Computed values

We ran hybrid DFT (HSE06) on Cl replacing O (Cl_O) in B3FMg5O9 (Pnma, orthorhombic) (Wyckoff position 8d at (0.01, 0.14, 0.81)) and found that its charge-state transition level (+/-) referenced to the VBM is 5.09 eV and its charge-state transition level (+/-) under the CBM is 2.18 eV.
We ran r2SCAN+rVV10 with HSE06 band edges on Re on Mo's site in 2H-MoSe2 (P63/mmc) (in the growth that favours it most) and found that its E_form at the VBM (q = +1) is -0.07 eV, its E_form at the VBM (q = 0) is 0.97 eV and its E_form at the VBM (q = -1) is 2.31 eV.
When Bi2O6Te(001) (Cmce, orthorhombic) (outermost layer a half-occupied layer of Bi2Te, subsurface O) is calculated with DFT (r2SCAN), the position of filled surface states above the valence band edge is 0.59 eV and the direction-averaged surface stress (tensile positive) is -1.0 N/m.
We ran DFT (r2SCAN) on Ag2F8NiRh(10-1) (P2/m, monoclinic) (outermost layer 2 F, subsurface 2 F and Ag2NiRh) and found that its direction-averaged surface stress (tensile positive) is 0.4 N/m.
We ran r2SCAN+rVV10 on the (001) surface of Sc2Te3 (Immm) (ending in half a plane of Te over Sc, from the bulk band edges) and found that its ionization energy is 5.42 eV.
When L21 AuCuZn2(111) (outermost layer a half-occupied layer of Cu, subsurface Zn) is calculated with DFT (r2SCAN), the change in distance of the outermost Cu atoms from the slab midplane on relaxation is -0.42 angstrom.
We ran DFT (r2SCAN) on chalcopyrite CaGeN2(101) (outermost layer a half-occupied layer of N, subsurface Ca) and found that its surface energy γ is 1.63 J m-2.
When CePdTl (P-62m, hexagonal) is calculated with DFT (r2SCAN), the cell volume per atom is 23.9 Å^3/atom. Experiment gives CePdTl (P-62m) a volume of 23.44 Å³/atom (diffraction).